Calculated properties

With PBE+rVV10L, we obtain for O₆Pb₂SnTi (P4mm) (remark: doubtful: it includes the strain energy of another functional's geometry) a heat of formation of -1.97 eV atom⁻¹.
With PBE+D3(BJ), we obtain for 1T-hafnium disulfide (+1% uniaxial strain along [11-20]) a frequency of the lowest Γ-point optical mode (negative values denote imaginary frequencies) of 149.6 cm^-1.
With GGA-PBEsol, we obtain for ordered PdGe₀.₅Si₀.₅ (P4mm) (remark: doubtful) an average DOS within approximately ±0.2 eV of the Fermi level of 0.242 states/eV per atom.
Calculations on Mn₃Ni₂Si (Fd3̄m) (+1.5% biaxial strain in the (001) plane, other dimensions held) with GGA-PBEsol yield a total magnetic moment per atom of 1.83 Bohr magnetons per atom.
With GGA-PBEsol, we obtain for Cd₂InO₆V (C2/m) (-2% uniaxial strain along [001]) a theoretical Eg of 1.17 eV.
With AM05, we obtain for Hg₃S₂Se (P3̄m1) (remark: doubtful) a Fermi-level density of states of 0.453 states/eV per atom.
Calculations on ordered Ga₀.₅Al₀.₅Sb (R3m) with AM05 yield a G_VRH of 31.30 GPa, a Young's modulus (Voigt–Reuss–Hill average) of 78.18 GPa, an elastic tensor component C11 of 98.82 GPa, an elastic tensor component C12 of 31.42 GPa and an elastic tensor component C13 of 25.62 GPa.
With EAM (force field), we obtain for Al₂Co₃Ti (P3̄m1) a frequency of the lowest Γ-point optical mode (negative values denote imaginary frequencies) of 102.3 cm^-1.
Calculations on Cd₂MgSeTe₂ (P3m1) (+2% biaxial strain in the (0001) plane, other dimensions held) with GGA-PBE yield a theoretical smallest direct gap of 0.472 eV.
With GGA-PBE, we obtain for Sr2HfMnO6 (P4/mmm) (remark: not the ground state) a largest single-site spin moment (m_max) of 2.373 Bohr magnetons.
Calculations on fluorite-type barium chloride (-1.5% uniaxial strain along [001]) with LDA (remark: doubtful) yield a me* of 0.83 m_e.
As measured, unstrained SrSe (NaCl structure, Fm-3m) has a smallest direct gap of 4.47 eV (2 K, at X). With GW (G₀W₀@PBE), we obtain for rock-salt SrSe (Fm-3m) (+3% biaxial strain in the (001) plane, other dimensions held) a theoretical smallest direct gap of 4.112 eV.
With SevenNet-l3i5 (machine-learned potential), we obtain for BiCuTe₂ (P3m1) a mean atomic volume of 33.1 Å3/atom.
Calculations on CdMg4Se5 (I-4m2) with GGA-PBEsol yield a theoretical Eg of 1.94 eV.
Experimentally, InSe (gamma (layered), R3m) has a highest zone-centre phonon of 227 cm⁻¹ (Raman). With revPBE+D3(BJ), we obtain for monoclinic indium monoselenide (remark: without LO-TO splitting) a maximum zone-center phonon frequency (no LO-TO splitting) of 217 cm^-1.
Calculations on ordered W₀.₅Mo₀.₅S₂ (R3m) (+3% uniaxial strain along [11-20], other dimensions held) with vdW-DF-C09 yield a hole effective mass mh* harmonically averaged over directions of 0.599 m_e.